DFT results

TiSeS4 (P2/m), under biaxial strain of -3.6% in the (100) plane / PET-OMAD-S+D3(BJ) (machine-learned potential) / volume 17.4 Å³ per atom
CaP2S4 (I4/m) / PBEsol+D3 / density of states within about 0.2 eV of the Fermi level 0.265 states/eV per atom
InSc2O (R-3m) / r2SCAN / density of states within about 0.2 eV of the Fermi level 0.294 states/eV per atom / mean Fermi velocity 5.109 10⁵ m/s / shear modulus (Hill average) 71.74 GPa / Young's modulus (Hill average) 176.1 GPa / elastic constant C11 206.8 GPa / elastic constant C12 52.34 GPa
Ti2BiNaO6 (C2/m) / r2SCAN / formation energy -2.58 eV per atom
beta-GaS (P63/mmc), +0.75% uniaxial deformation along [11-20] / rev-vdW-DF2 / volume 21.8 Å³ per atom; vs experimental value: unstrained GaS (P63/mmc): volume 21.57 Å³/atom (diffraction)
Hf2NbCr3N6 (P3m1) / PET-OMat-S (machine-learned potential) / shear modulus (Hill average) 117.6 GPa / Young's modulus (Hill average) 297.5 GPa / elastic constant C11 383.0 GPa / elastic constant C12 126.7 GPa / elastic constant C13 149.0 GPa / elastic constant C33 290.1 GPa
NiNb2Ta8 (C2/m) / PET-OMat-S (machine-learned potential) / formation energy -0.02 eV per atom
AgNaI6 (P-1), under biaxial strain of +1.5% in the (001) plane / PBEsol / volume 41.1 Å³ per atom
MgPb2Se3 (Immm), +3% biaxial strain in (001), no Poisson relaxation / PBEsol (remark: doubtful) / electron effective mass 0.18 electron masses
Ni2WTaHf2Si6 (Cm) / r2SCAN / density 9.333 g/cm³ / mean distance to the nearest neighbour 2.495 Å / lattice constant a 7.356 Å / lattice constant b 7.283 Å / lattice constant c 6.942 Å / β of the conventional cell 105.4 °
CoGaNb6 (Pm-3) / PBEsol / density of states within about 0.2 eV of the Fermi level 1.226 states/eV per atom / spin polarisation near the Fermi level 10.64 % / largest spin moment on one atom 0.305 μB
IrTeBr (P3m1) / LDA / lowest optical phonon at the zone centre (negative if imaginary) 127.0 cm⁻¹